Computed values

Co4NbTi (F-43m) (1/1 SL) was studied in PBEsol+SOC, where its calculated band gap Eg equals 0.00 eV.
Ca2Pd2Al2SiGe (Pm) (1 + 1 superlattice) was studied in r2SCAN, where its mean separation ⟨d⟩ between germanium and its 6 closest neighbors equals 2.724 Å and its mean separation ⟨d⟩ between silicon and its 6 closest neighbors equals 2.637 Å.
Within OFR2, ordered MoAs0.5P0.5 (Pmm2) (1/1 SL) is found to have a DOS near EF (about ±0.4 eV) of 0.446 states/eV per atom.
Within rVV10, W2RuAg (P4/mmm) (remark: doubtful: it includes the strain energy of another functional's geometry) is found to have a formation energy of 0.46 eV per atom.
IrGe (Pnma) was studied in MVS, where its R(589 nm) equals 41.06 %, its extinction coefficient k at 589 nm equals 1.982, its index of refraction at 193 nm equals 2.555 and its extinction coefficient k at 193 nm equals 2.247.
Within r2SCAN, Co2Ru3Os3Sc4 (R-3m) (1/1 SL) is found to have a formation energy of -0.39 eV per atom.
YLuBiO2 (Cmmm) (1 + 1 superlattice) was studied in PBEsol, where its index of refraction at 193 nm equals 1.460 and its extinction coefficient k at 193 nm equals 1.510.
Within AM05, W6CrV (Pmmm) (1/1 SL) (remark: doubtful: it includes the strain energy of another functional's geometry) is found to have a formation energy of 0.00 eV per atom.
MgMoZrC (P63mc) was studied in PBEsol, where its formation energy equals -0.26 eV per atom.
Within r2SCAN, ReB (I41/amd) is found to have an average volume per atom of 10.1 Å3/atom.
Within r2SCAN, RuCoFeGe (R-3m) (2/2 SL) is found to have a net spin moment of 1.25 μB per atom. Experimentally, RuCoFeGe (F-43m) has a saturation moment per atom of 1.25 μB (5 K, isothermal magnetisation).
ordered ZnSe0.25Te0.75 (R3m) was studied in PBEsol (remark: doubtful), where its static dielectric constant equals 11.8.